Formula & Symmetry & Functional & Enthalpy of formation [eV per atom] & measured \\
\hline
beta-SrSi2 & I41/amd & GGA-PBEsol & -0.43 & formation enthalpy = -120.9 kJ/mol (298 K, Knudsen effusion mass spectrometry and weight loss) \\